With DFT (PBE), we obtain for rhombohedral Lu1 O6 Y3 (space group R3̄) a volume of 15.0 Å³/atom.

Calculations on tetragonal As1 Ba1 F1 Mg1 (space group P4/nmm) with hybrid DFT (HSE06) yield a calculated least direct gap of 2.20 eV and a density of 4.56 g/cm³.

With rev-vdW-DF2, we obtain for orthorhombic Al1 Br1 O1 (space group Pca2₁) a calculated band gap of 2.94 eV.

Calculations on trigonal Al3 Ge1 Mg1 S5 (space group P3̄m1) with hybrid DFT (HSE06) yield a calculated band gap of 0.80 eV.

Calculations on triclinic Al1 H3 O3 (space group P1) with r2SCAN+rVV10 yield a density of 2.60 g/cm³, an energy above competing phases of 24 meV/atom and a cohesive energy of 4.66 eV/atom. When it is measured, the density is 2.42 g/cm³ (nordstrandite). When Al1 H3 O3 (P21/c) is measured, the cohesive energy is 716.42 kcal/mol (enthalpy of atomisation at 298.15 K).

With DFT (r2SCAN), we obtain for Nb2MoB4 (space group Immm) a net magnetic moment of 0.00 μB/atom.

With PBE force theorem, we obtain for CsCr5Se8 (space group C2/m) (transition: Curie) a Curie-Weiss temperature by the force theorem of 310 K, a magnon bandwidth by the force theorem of 102 meV and a spin-wave stiffness by the force theorem of 167 meV Å².

Calculations on triclinic La2 Ni1 O6 W1 (space group P1̄) with r2SCAN+U yield a net magnetic moment of 0.00 μB/atom.

With the learned potential PET-OMATPES, at its own relaxed structure and not DFT's, we obtain for Sr3V2Re2O12 (space group P4/mmm) a volume in a learned potential, at its own relaxed structure of 12.09 Å³ per atom, a formation energy in a learned potential, at its own relaxed structures of -2.551 eV per atom and an energy above rivals in a learned potential, at its own relaxed structures of 31 meV per atom.

With an independent-particle absorption spectrum (r2SCAN+rVV10, shifted to HSE06's gap), we obtain for monoclinic Ga2 P4 Sr3 (space group C2/c) (gap: HSE06, wavelength: 589, thickness: 500) a calculated height of the onset of absorption above the band gap of 0.54 eV, a refractive index at 589 nm of 3.29 and a birefringence at 589 nm of 0.275.

Calculations on monoclinic Cs1 Na1 Sn2 (space group P2₁/c) with a learned potential, on a structure that the potential relaxed and DFT didn't yield a volume by a learned potential, on a structure that it relaxed and DFT didn't of 40.59 Å³ per atom, a formation energy by a learned potential, on a structure that it relaxed and DFT didn't of -0.285 eV per atom and an energy above rivals by a learned potential, on a structure that it relaxed and DFT didn't of 39 meV per atom.

With r2SCAN+rVV10, we obtain for RbSn3As3 (space group Pnma) a density of 5.28 g/cm³, an energy above competing phases of -47 meV/atom and a cohesive energy of 3.25 eV/atom.

With DFT (PBE), we obtain for rhombohedral Ge3 Ir2 S3 (space group R3̄) (ISPIN = 1) a density of 7.79 g/cm³ and a cohesive energy of 4.81 eV/atom. In the lab, IrGe1.5S1.5 (alloy, skutterudite-type) shows a density of 8.12 g/cm³ (298 K, X-ray diffraction).

Calculations on orthorhombic Ag1 As2 La1 (space group Imm2) with r2SCAN+rVV10 yield a calculated band gap of 0.00 eV. In the lab, Ag1 As2 La1 (Pbcm) shows a band gap of 0 eV (a metal, no gap).

Calculations on Rb2NaFeF6 (space group Fm-3m) with DFT (r2SCAN) yield a volume of 15.0 Å³/atom. As measured, it has a volume of 15.15 Å³/atom (293 K, diffraction).

With PBEsol, harmonic, we obtain for orthorhombic Ba1 Pt3 Si4 Zn1 (space group Cmcm) (element: Ba) a lowest optical phonon at Γ (negative if imaginary) by PBEsol of -36 cm⁻¹, a highest phonon at Γ without the LO shift by PBEsol of 474 cm⁻¹, a lowest phonon among the waves that double the cell (negative if imaginary) by PBEsol of -65 cm⁻¹, a most imaginary phonon (negative, or 0 if there is none) by PBEsol of -65 cm⁻¹ and a top of the phonon spectrum by PBEsol of 474 cm⁻¹.

Calculations on triclinic C₇H₅N₃S₂ (space group P1) with DFT (r2SCAN) yield a net magnetic moment of 0.00 μB/atom.

With DFT (r2SCAN), we obtain for tetragonal B1 Be2 Co5 (space group I4/mmm) a formation energy of -0.02 eV/atom.

Calculations on tetragonal Ga3 Hf1 Ni4 (space group P4/mmm) with DFT (r2SCAN) yield a bulk modulus of 173 GPa.

With DFT (PBE), we obtain for cubic Al1 Pd7 (space group Fm3̄m) a density of 10.63 g/cm³, an energy above competing phases of 24 meV/atom, a cohesive energy of 4.00 eV/atom and a states at Fermi level of 1.42 per eV per atom.

With r2SCAN+rVV10 with independent particles and HSE06's gap, at long wavelengths, we obtain for cubic Cl3 Cs1 Tl1 (space group Fm3̄m) (gap: HSE06, wavelength: 1064, thickness: 500) a long-wave refractive index by independent particles of 2.07 and a long-wave birefringence by independent particles of 0.000.

Calculations on trigonal Li1 O6 Ta1 U1 (space group P312) with DFT (r2SCAN) yield a formation energy of -2.95 eV/atom.

Calculations on CsIr2Ga2 (space group I4/mmm) with DFT (r2SCAN) yield a bulk modulus of 98 GPa.

Calculations on Cs2Rb3AgAu4 (space group R-3m) with r2SCAN+rVV10 yield a net magnetic moment of 0.00 μB/atom.